Crystal	Symmetry	System	Functional	Result	experiment
monoclinic CaCd2Cs2Te4	C2/m	-	MACE-MPA-0 (machine-learned potential)	K_0 15 GPa	-
orthorhombic Ba2HfO4	Pbam	-	r²SCAN-L	electron effective mass 0.59 m_0	-
β-cristobalite O2Si	I-42d	-	GGA-PBEsol	average volume per atom 15 Å3/atom	O2Si (P3121): volume = 12.58 Å³/atom (diffraction)
cubic K	Im-3m	+2% biaxial strain in the (001) plane	MACE-MPA-0 (machine-learned potential)	average volume per atom 75 Å3/atom	unstrained K (Im-3m): volume = 72.23 Å³/atom (78 K, diffraction)
triclinic TaTiW8	P-1	-	GGA-PBEsol	average volume per atom 16 Å3/atom	-
trigonal Al2InN3	P3m1	at 4.5 GPa	DSH	theoretical bandgap 2.8 eV	-
orthorhombic BaO3Zr	Cmmm	-	HSE06 hybrid DFT	theoretical minimum vertical band gap 4.881 eV	BaO3Zr (cubic perovskite, Pm-3m): smallest direct gap = 5.3 eV (Γ-Γ)
tetragonal As2Mg2NaRb	P4mm	-	HSE06 hybrid DFT	C33 22.98 GPa; C44 9.36 GPa; polycrystalline Poisson's ratio ν (Hill average) 0.228; longitudinal sound speed in the polycrystalline material 3.676 km/s; v_t (polycrystal) 2.182 km/s; Debye temperature from elastic constants 239.3 K	-
Ta5Al	Cmmm	-	SCAN	D(E) averaged from about 0.2 eV below to about 0.2 eV above E_F 0.900 states/eV per atom	-
MgHfRhGa	F-43m	-	r2SCAN meta-GGA	D(E) averaged from about 0.2 eV below to about 0.2 eV above E_F 0.473 states/eV per atom; mean Fermi speed 4.944 10⁵ m/s	-
cubic CrNi3S4	P-43m	-	r2SCAN meta-GGA	D(E) averaged from about 0.2 eV below to about 0.2 eV above E_F 1.065 states/eV per atom	-
rhombohedral F3Li3MoO3	R3	-1% biaxial strain in the (0001) plane	DD-PBE0	theoretical bandgap 7.3 eV	-